Computed values

half-Heusler ScNiSb in F-43m, Hf substituting for Sc, 25% Hf
functional: DFT-PBEsol
computed widest gap near the Fermi level: 0.444 eV
computed gap between filled and empty levels: 0.000 eV
lab value: undoped ScNiSb (F-43m): band gap = 0.38 eV (Arrhenius fit of resistivity)